Benchmark for NaFe(TeO3)2 (Pbca)

Volume: calculated: r2SCAN+U 13.89 Å³/atom | measured: 13.78 Å³/atom (293 K, diffraction)